First-principles data

DFT (PBEsol) predicts that a two-dimensional crystal of Cd1 Cl6 Ti1 (+1.6% biaxial strain in its plane) (remark: without LO-TO splitting) has a highest optical phonon frequency at Γ of 370 cm⁻¹.
SevenNet-0+D3(BJ) (machine-learned potential) predicts that Ca1 O6 Sr1 Zr2 in Amm2 (remark: without LO-TO splitting) has a highest optical phonon frequency at Γ of 789 cm⁻¹.
DFT-LDA gives Ga1 In3 in Cmmm (at 3 GPa) (remark: without LO-TO splitting) a highest optical phonon frequency at Γ of 143 cm⁻¹.
PET-MAD-S 1.6 (machine-learned potential) predicts that Mg1 O2 Zn1 in Pmc2_1 (+1% uniaxial strain along [100]) (remark: without LO-TO splitting) has a highest optical phonon frequency at Γ of 559 cm⁻¹.
DFT (r2SCAN) predicts that CdZnSe2 in R3m (remark: without LO-TO splitting) has a highest optical phonon frequency at Γ of 210 cm⁻¹.
EAM (force field) gives Au1 Pd1 Ta6 in Pm-3 (remark: without LO-TO splitting) a highest optical phonon frequency at Γ of 201 cm⁻¹.
PET-OMat-S (machine-learned potential) gives Ge3C in C2/m (remark: without LO-TO splitting) a highest optical phonon frequency at Γ of 886 cm⁻¹.
PET-MAD-S 1.6 (machine-learned potential) predicts that Rb1 Te1 Tl1 in Pnma (remark: without LO-TO splitting) has a highest optical phonon frequency at Γ of 117 cm⁻¹.
SevenNet-l3i5 (machine-learned potential) gives Hf2 O6 Sn1 Sr1 in P4/mmm (remark: without LO-TO splitting) a highest optical phonon frequency at Γ of 729 cm⁻¹.
PET-OMat-S (machine-learned potential) gives C2 Ge4 Pb1 Si5 in Cm (remark: without LO-TO splitting) a highest optical phonon frequency at Γ of 727 cm⁻¹.
DFT (PBEsol) gives zircon-type ScPO4 in I4_1/amd (-0.75% uniaxial strain along [110]) (remark: without LO-TO splitting) a highest optical phonon frequency at Γ of 1055 cm⁻¹.
MACE-MPA-0 (machine-learned potential) gives Ca1 La1 Ni2 O6 in Fm-3m (remark: without LO-TO splitting) a highest optical phonon frequency at Γ of 446 cm⁻¹.
DFT (PBE) gives Cd1 S3 Zn2 in P3m1 (+2.4% biaxial strain in the (0001) plane, other dimensions held) (remark: without LO-TO splitting) a highest optical phonon frequency at Γ of 308 cm⁻¹.
DFT (PBEsol) predicts that Al1 Ga2 N3 in P3m1 (+3% biaxial strain in the (0001) plane) (remark: without LO-TO splitting) has a highest optical phonon frequency at Γ of 725 cm⁻¹.
PET-OMat-S (machine-learned potential) predicts that Cu1 Fe1 Li2 O4 in I-4m2 (remark: without LO-TO splitting) has a highest optical phonon frequency at Γ of 541 cm⁻¹.
PET-OMat-S (machine-learned potential) gives a sheet of HgGeI4 (remark: without LO-TO splitting) a highest optical phonon frequency at Γ of 155 cm⁻¹.
DFT-LDA gives zincblende NbN (remark: without LO-TO splitting) a highest optical phonon frequency at Γ of 468 cm⁻¹.
Measurements on unstrained Cu2O (cuprite, Pn-3m) find a highest zone-centre phonon of 605 cm⁻¹ (single crystal, infrared reflectance with Kramers-Kronig transformation). DFT (PBEsol) gives cuprite Cu2O (+3% uniaxial strain along [111], other dimensions held) (remark: without LO-TO splitting) a highest optical phonon frequency at Γ of 625 cm⁻¹.
MACE-MPA-0 (machine-learned potential) predicts that C1 Si1 Ta1 W1 in R3m (remark: without LO-TO splitting) has a highest optical phonon frequency at Γ of 444 cm⁻¹.
PET-OMat-S (machine-learned potential) predicts that Ag1 Cd2 Sr1 in P4/mmm (remark: without LO-TO splitting) has a highest optical phonon frequency at Γ of 136 cm⁻¹.
SevenNet-l3i5+D3(BJ) (machine-learned potential) gives Al1 Cu2 In1 Te4 in I-4 (remark: without LO-TO splitting) a highest optical phonon frequency at Γ of 303 cm⁻¹.
Stillinger-Weber (force field) gives Hg2SeTe in P3m1 (remark: without LO-TO splitting) a highest optical phonon frequency at Γ of 206 cm⁻¹.
MACE-MPA-0 (machine-learned potential) gives S5 Sb1 Ta1 in I4mm (remark: without LO-TO splitting) a highest optical phonon frequency at Γ of 443 cm⁻¹.
SevenNet-0 (machine-learned potential) gives Ge1 Ru4 Si3 in R3 (remark: without LO-TO splitting) a highest optical phonon frequency at Γ of 347 cm⁻¹.